Simulation summary

Q: What does r²SCAN give for Ga<sub>19</sub>Pb<sub>2</sub>N<sub>9</sub>P<sub>12</sub> (Cm) (intermediate defect pair)?
A: The cell length a is 6.205 Å, the unit-cell edge length b is 10.85 Å, the lattice constant c is 21.16 Å and the shortest Pb–Pb distance is 3.409 Å.

Task: estimate the PET-MAD-S 1.6+D3(BJ) (machine-learned potential) result for HfZrSSe<sub>3</sub> (Cm).
Answer: lowest zone-center optical phonon frequency (negative if imaginary) 59.81 cm⁻¹

Q: What does GGA-PBEsol give for the neutral magnesium vacancy in MgV<sub>2</sub>Pd<sub>9</sub> (P4/mmm) (48-atom supercell, elemental reference states)?
A: The formation enthalpy is 3.17 eV.

Task: estimate the LAK result for chlorine at the bromine position in CsRbBrI (P4/mmm) (1-in-8 replacement).
Answer: theoretical widest DOS gap near the Fermi level E<sub>F</sub> 4.140 eV and theoretical E<sub>LUMO</sub> − E<sub>HOMO</sub> 4.140 eV

Task: estimate the r²SCAN result for the (11-20) surface of Ba4SSe3 (R-3m) (4.6 Å film).
Answer: EA 1.35 eV

Q: What does r²SCAN give for the (100) surface of Ba2TaS2Se2 (I4/mmm) (4.8 Å film)?
A: The work function is 2.79 eV.

Task: estimate the TPSS result for Cl substituting for P (site 3 of 8) in TaNbMo2P4 (P3m1) (12.5% Cl).
Answer: DOS near E<sub>F</sub> (about ±0.4 eV) 0.464 states/eV per atom

Q: What does WC give for the (10-10) surface plane of La<sub>3</sub>Pd<sub>6</sub>Zn<sub>2</sub>Al (P-3m1) (t<sub>film</sub> = 4.9 Å) (remark: doubtful: it includes the strain energy of another functional's geometry)?
A: The surface energy is 1.24 J m⁻².

Task: estimate the optB88-vdW result for the (100) surface of BaInP (Pnma) (15.2 Å film).
Answer: work function 3.29 eV

Q: What does HSE give for Cu<sub>2</sub>SiO<sub>3</sub> (Cmc2<sub>1</sub>)?
A: The theoretical band gap E<sub>g</sub> is 2.92 eV.

Q: What does r2SCAN+SOC give for the neutral lanthanum vacancy (next to 2 Al, 6 Ga and 4 La) in La<sub>3</sub>Ga<sub>3</sub>Al (P-1) (28-atom simulation cell)?
A: The DOS near E<sub>F</sub> (about ±0.4 eV) is 0.607 states/eV per atom.

Task: estimate the r²SCAN result for the (010) surface plane of K<sub>2</sub>AuAgO<sub>4</sub> (Amm2) (t<sub>film</sub> = 6.4 Å).
Answer: EA 3.95 eV

Q: What does optPBE-vdW give for gold at the magnesium position in SrMg<sub>2</sub>In<sub>9</sub> (P4/mmm) (1-in-8 replacement) (remark: doubtful: it includes the strain energy of another functional's geometry)?
A: The substitution energy E<sub>sub</sub> is -0.05 eV.

Q: What does rVV10 give for a two-dimensional crystal of Na<sub>2</sub>TcI<sub>6</sub> (R-3) (1L)?
A: The formation energy is -0.77 eV per atom.

Q: What does PBEsol0 give for the neutral oxygen vacancy (3-fold site) in lithium cobalt(II) phosphate (C2/c) (42-atom simulation cell)?
A: The theoretical widest DOS gap near the Fermi level E<sub>F</sub> is 4.440 eV, the theoretical E<sub>LUMO</sub> − E<sub>HOMO</sub> is 4.440 eV, the total spin moment m<sub>s</sub> of the cell is 18 μ_B and the maximum local spin moment is 2.707 μ_B.
When undoped LiCoPO4 (Pnma) is measured, the optical gap is 4.6 eV (powder, main absorption edge in diffuse reflectance).

Q: What does SevenNet-0 (machine-learned potential) give for Mn2FeRuNi2Ga2 (P-4m2)?
A: The average volume per atom is 12.6 Å^3/atom.

Task: estimate the r2SCAN+D3(BJ)-ATM result for neutral antisite silicon on the palladium sublattice in HfPdSi (Pnma) (24-atom supercell, elemental reference states).
Answer: formation enthalpy 1.96 eV

Task: estimate the r2SCAN+rVV10 result for Co substituting for Pt in PdPtGe (I-4m2) (12.5% Co).
Answer: DOS near E<sub>F</sub> (about ±0.4 eV) 0.384 states/eV per atom

Q: What does GGA-PBEsol give for Ni<sub>3</sub>RhAl<sub>8</sub> (Pm-3m)?
A: The average volume per atom is 15.3 Å^3/atom.

Task: estimate the r²SCAN result for neutral antisite sulfur on the lead sublattice (site 2 of 2) in Pb<sub>3</sub>Sn<sub>3</sub>S<sub>4</sub>Se<sub>2</sub> (P-1) (36-atom simulation cell).
Answer: average outward displacement of the defect's nearest neighbors 0.347 Å and maximum atomic displacement in the host lattice 0.599 Å

Task: estimate the GGA-PBEsol result for La<sub>2</sub>Hf<sub>2</sub>O<sub>5</sub>Se<sub>2</sub> (I4/mmm).
Answer: average volume per atom 18.1 Å^3/atom

Task: estimate the OFR2 result for niobium at the tantalum position (site 1 of 4) in Ta<sub>15</sub>W (Pm-3m) (1-in-30 replacement).
Answer: DOS near E<sub>F</sub> (about ±0.4 eV) 1.262 states/eV per atom

Q: What does rev-vdW-DF2 give for BiSb<sub>3</sub>S<sub>8</sub> (Cm) (remark: doubtful)?
A: The orientationally averaged effective hole mass (harmonic average) is 0.360 mₑ.

Task: estimate the PET-MAD-S 1.6 (machine-learned potential) result for a neutral La interstitial in LaAgCuGe2 (I-4m2) (25-atom cell, from the pure elements).
Answer: formation enthalpy 3.60 eV

Task: estimate the PET-OMat-S (machine-learned potential) result for MoCo<sub>3</sub>Al<sub>2</sub> (P4/mmm).
Answer: formation energy -0.39 eV per atom

Q: What does N12 give for the neutral oxygen vacancy (next to 1 Nb) in La<sub>2</sub>NbO<sub>5</sub> (I4/m) (32-atom simulation cell) (remark: doubtful)?
A: The total spin moment m<sub>s</sub> of the cell is 0.500 μ_B and the maximum local spin moment is 0.161 μ_B.

Q: What does r²SCAN give for the (110) surface plane of InAu<sub>2</sub>Sb (P4/mmm) (t<sub>film</sub> = 11.2 Å)?
A: The theoretical band gap E<sub>g</sub> is 0.00 eV.

Q: What does r²SCAN give for tantalum at the ruthenium position in Ru<sub>2</sub>B<sub>3</sub> (P6<sub>3</sub>/mmc) (1-in-16 replacement)?
A: The DOS near E<sub>F</sub> (about ±0.4 eV) is 0.221 states/eV per atom.

Task: estimate the MACE-MPA-0 (machine-learned potential) result for the neutral silver vacancy in AgCuSbS<sub>4</sub> (Imma) (28-atom supercell, elemental reference states).
Answer: formation enthalpy 0.72 eV

Task: estimate the r²SCAN result for Zr substituting for Ti in SnB2TiO6 (R-3) (1 in 4) (remark: doubtful: the cell isn't fully relaxed).
Answer: theoretical widest DOS gap near the Fermi level E<sub>F</sub> 2.488 eV and theoretical E<sub>LUMO</sub> − E<sub>HOMO</sub> 2.488 eV

Task: estimate the TPSSh result for the neutral selenium vacancy (site 2 of 3) in W<sub>3</sub>MoS<sub>2</sub>Se<sub>6</sub> (P-6m2) (36-atom simulation cell).
Answer: theoretical widest DOS gap near the Fermi level E<sub>F</sub> 0.786 eV and theoretical E<sub>LUMO</sub> − E<sub>HOMO</sub> 0.786 eV

Task: estimate the HSE06+D3(BJ) result for selenium at the tellurium position (6-fold site) in Bi2Te3-type diindium tritelluride (1-in-21 replacement).
Answer: substitution energy E<sub>sub</sub> -0.24 eV